formula, symmetry, case, theory, result, experiment
CaZn2, No. 191, -, r2SCAN, a 4.436 angstrom; unit-cell edge length c 3.794 angstrom; density 4.387 g/cc; average nearest-neighbour interatomic distance 2.770 angstrom; shortest center-to-vertex distance in the Zn coordination polyhedron 2.561 angstrom; longest Zn bond length in the first coordination shell 2.561 angstrom, -
KScNb2O6, P4/mmm, at 10 GPa, PBE, a 3.949 angstrom; unit-cell edge length c 7.819 angstrom; density 4.983 g/cc; average nearest-neighbour interatomic distance 2.113 angstrom; shortest center-to-vertex distance in the Sc coordination polyhedron 2.641 angstrom; longest Sc bond length in the first coordination shell 2.792 angstrom, -
HfZrTiN3, No. 44, uniaxially strained by +1.6% along [100], r2SCAN, a 3.211 angstrom; b 4.457 angstrom; unit-cell edge length c 9.419 angstrom; density 8.861 g/cc; average nearest-neighbour interatomic distance 2.216 angstrom; shortest center-to-vertex distance in the Zr coordination polyhedron 2.229 angstrom, -
Ba2BiVO6, No. 123, -, PBEsol, a 4.208 angstrom; unit-cell edge length c 8.242 angstrom; density 7.174 g/cc; average nearest-neighbour interatomic distance 2.153 angstrom, -
Ba2TiNbO6, P4/mmm, at 10 GPa, PBEsol, a 3.962 angstrom; unit-cell edge length c 7.906 angstrom; density 6.842 g/cc; average nearest-neighbour interatomic distance 2.128 angstrom; shortest center-to-vertex distance in the Ti coordination polyhedron 1.963 angstrom; longest Ti bond length in the first coordination shell 1.981 angstrom, -
TiTa, Cmmm, +0.5% biaxial strain in the (010) plane, PBE, a 3.302 angstrom; b 4.615 angstrom; unit-cell edge length c 4.659 angstrom; density 10.70 g/cc; average nearest-neighbour interatomic distance 2.837 angstrom; shortest center-to-vertex distance in the Ti coordination polyhedron 2.837 angstrom, -
Ta4Nb2N3, No. 12, -, PBEsol, a 5.250 angstrom; b 9.132 angstrom; unit-cell edge length c 4.924 angstrom; density 13.39 g/cc; average nearest-neighbour interatomic distance 2.137 angstrom; interaxial angle β in the conventional cell 90.08 deg, -
PbZrO3, No. 62, uniaxially strained by +3% along [010], PBEsol, a 5.787 angstrom; b 8.471 angstrom; unit-cell edge length c 5.746 angstrom; density 8.169 g/cc; average nearest-neighbour interatomic distance 2.186 angstrom; shortest center-to-vertex distance in the Zr coordination polyhedron 2.089 angstrom, unstrained PbZrO3 (Pbam): density 8.3 g/cm³
PtNiAl2, No. 31, +1.5% isotropic strain within the (100) plane, PBE, a 4.087 angstrom; b 5.297 angstrom; unit-cell edge length c 5.283 angstrom; density 8.937 g/cc; average nearest-neighbour interatomic distance 2.514 angstrom; shortest center-to-vertex distance in the Pt coordination polyhedron 2.547 angstrom, -
altaite (PbTe), -, -, PBE, a 6.569 angstrom; density 7.846 g/cc; average nearest-neighbour interatomic distance 3.284 angstrom, "a = 6.462 Å (rocksalt, 300 K), density 8.16 g/cm³ (altaite, 293 K)"
C54 TiSi2, -, at p = 16 GPa, PBEsol, a 4.616 angstrom; b 7.898 angstrom; unit-cell edge length c 8.312 angstrom; density 4.561 g/cc; average nearest-neighbour interatomic distance 2.461 angstrom; shortest center-to-vertex distance in the Si coordination polyhedron 2.455 angstrom, "TiSi2 (Fddd): a = 4.8, b = 8.27, c = 8.55 Å (quoted from Rosenkranz and Frommeyer, on the paper's own axes); TiSi2 (Fddd) at ambient pressure: density 4 g/cm³ (300 K)"
CaHf2O5, No. 63, +1.5% isotropic strain within the (001) plane, r2SCAN, a 4.001 angstrom; b 10.86 angstrom; unit-cell edge length c 10.78 angstrom; density 6.763 g/cc; average nearest-neighbour interatomic distance 2.061 angstrom; shortest center-to-vertex distance in the Hf coordination polyhedron 1.982 angstrom, -
TaNO, No. 12, +3% isotropic strain within the (001) plane, PBEsol, a 13.42 angstrom; b 3.966 angstrom; unit-cell edge length c 6.612 angstrom; density 8.396 g/cc; average nearest-neighbour interatomic distance 1.962 angstrom; shortest center-to-vertex distance in the Ta coordination polyhedron 1.908 angstrom, "TaNO (C2/m): a = 12.931, b = 3.874, c = 6.698 Å (powder X-ray diffraction, on the paper's own axes)"
ordered Cd0.25Zn0.75O, No. 6, -, PBEsol, a 5.370 angstrom; b 3.300 angstrom; unit-cell edge length c 5.803 angstrom; density 6.017 g/cc; average nearest-neighbour interatomic distance 1.991 angstrom; interaxial angle β in the conventional cell 90.46 deg, -
Cr6Ni16Si7, No. 225, -, PBE, a 11.00 angstrom, -
hexagonal Co2Ge, -, at p = 2 GPa, PBE, a 3.989 angstrom; unit-cell edge length c 4.986 angstrom; density 9.209 g/cc; average nearest-neighbour interatomic distance 2.366 angstrom; shortest center-to-vertex distance in the Co coordination polyhedron 2.303 angstrom; longest Co bond length in the first coordination shell 2.619 angstrom, "Co2Ge (NiAs type, P63/mmc) at ambient pressure: a = 3.917, c = 5.045 Å; Co2Ge (hexagonal, P63/mmc) at ambient pressure: density 8.91 g/cm³"
cubic K2SnBr6, Fm-3m, -, PBEsol, a 10.53 angstrom; density 3.851 g/cc; average nearest-neighbour interatomic distance 2.859 angstrom, "a = 10.5 Å (J1_1 (K2PtCl6 type), diffraction); K2SnBr6 (phase not stated): density 3.783 g/cm³"
Cd3Se2Te, No. 156, -, PBEsol, a 4.402 angstrom; unit-cell edge length c 10.78 angstrom; density 5.716 g/cc; average nearest-neighbour interatomic distance 2.663 angstrom; shortest center-to-vertex distance in the Se coordination polyhedron 2.629 angstrom; longest Se bond length in the first coordination shell 2.669 angstrom, -
Li3Fe3PdO8, R-3m, -0.8% biaxial strain in the (0001) plane, r2SCAN, a 5.880 angstrom; unit-cell edge length c 14.56 angstrom; density 4.829 g/cc; average nearest-neighbour interatomic distance 2.039 angstrom; shortest center-to-vertex distance in the Li coordination polyhedron 2.142 angstrom; longest Li bond length in the first coordination shell 2.143 angstrom, -
VOBr, -, freestanding sheet, r2SCAN, a 3.427 angstrom; b 3.774 angstrom; average nearest-neighbour interatomic distance 2.155 angstrom; vertical distance between the top and bottom atoms 5.500 angstrom; shortest center-to-vertex distance in the V coordination polyhedron 1.971 angstrom; longest V bond length in the first coordination shell 2.108 angstrom, -
ZnGeN2, No. 160, -, PBEsol, a 3.183 angstrom; unit-cell edge length c 15.76 angstrom; density 5.982 g/cc; average nearest-neighbour interatomic distance 1.873 angstrom, -
MgZnSi2O6, No. 146, -, PBEsol, a 4.750 angstrom; unit-cell edge length c 13.70 angstrom; density 4.501 g/cc; average nearest-neighbour interatomic distance 1.817 angstrom; shortest center-to-vertex distance in the Mg coordination polyhedron 2.004 angstrom; longest Mg bond length in the first coordination shell 2.176 angstrom, -
CuAlC2O6, R-3, +1.5% biaxial strain in the (0001) plane, PBEsol, a 4.643 angstrom; unit-cell edge length c 14.70 angstrom; density 3.823 g/cc; average nearest-neighbour interatomic distance 1.452 angstrom; shortest center-to-vertex distance in the Cu coordination polyhedron 2.269 angstrom; longest Cu bond length in the first coordination shell 2.269 angstrom, -
ordered Sn0.5Si0.5O2, No. 7, +3% isotropic strain within the (001) plane, r2SCAN, a 5.393 angstrom; b 5.462 angstrom; unit-cell edge length c 9.078 angstrom; density 3.250 g/cc; average nearest-neighbour interatomic distance 1.677 angstrom; shortest center-to-vertex distance in the O coordination polyhedron 1.624 angstrom, -
Cd2Hg2SeTe3, No. 160, -0.75% isotropic strain within the (0001) plane, r2SCAN, a 4.547 angstrom; unit-cell edge length c 44.95 angstrom; density 6.732 g/cc; average nearest-neighbour interatomic distance 2.765 angstrom; shortest center-to-vertex distance in the Te coordination polyhedron 2.814 angstrom; longest Te bond length in the first coordination shell 2.841 angstrom, -
BiSbSeTe2, No. 11, uniaxially strained by -1.2% along [100], PBE+D3(BJ), a 7.268 angstrom; b 4.257 angstrom; unit-cell edge length c 10.17 angstrom; density 7.209 g/cc; average nearest-neighbour interatomic distance 2.985 angstrom; shortest center-to-vertex distance in the Te coordination polyhedron 2.944 angstrom, -
CaGa2As2, No. 166, uniaxially strained by -1% along [11-20], PBE, a 4.034 angstrom; unit-cell edge length c 25.27 angstrom; density 4.634 g/cc; average nearest-neighbour interatomic distance 2.609 angstrom; shortest center-to-vertex distance in the As coordination polyhedron 2.542 angstrom; longest As bond length in the first coordination shell 2.554 angstrom, "unstrained CaGa2As2 (trigonal): density 4.793 g/cm³ (200 K, calculated from X-ray cell)"
Sr2CaF6, No. 71, at p = 5 GPa, PBEsol, a 3.920 angstrom; b 5.554 angstrom; unit-cell edge length c 11.72 angstrom; density 4.284 g/cc; average nearest-neighbour interatomic distance 2.353 angstrom; shortest center-to-vertex distance in the F coordination polyhedron 2.322 angstrom, -
SnMgGe2N4, Cm, -2.4% biaxial strain in the (001) plane, PBEsol, a 8.715 angstrom; b 5.442 angstrom; unit-cell edge length c 5.137 angstrom; density 5.541 g/cc; average nearest-neighbour interatomic distance 1.897 angstrom; shortest center-to-vertex distance in the N coordination polyhedron 1.811 angstrom, -
AlGe2TaO6, P4/mmm, -, PBEsol, a 3.861 angstrom; unit-cell edge length c 7.660 angstrom; density 6.530 g/cc; average nearest-neighbour interatomic distance 2.011 angstrom, -
ordered ZnS0.75Se0.25, No. 156, uniaxially strained by +2% along [11-20], PBEsol, a 3.830 angstrom; unit-cell edge length c 12.52 angstrom; density 4.496 g/cc; average nearest-neighbour interatomic distance 2.334 angstrom; shortest center-to-vertex distance in the Zn coordination polyhedron 2.313 angstrom; longest Zn bond length in the first coordination shell 2.445 angstrom, -
Gd14Pb3P12, R3, -, PBE+U, a 12.54 angstrom; unit-cell edge length c 15.55 angstrom, -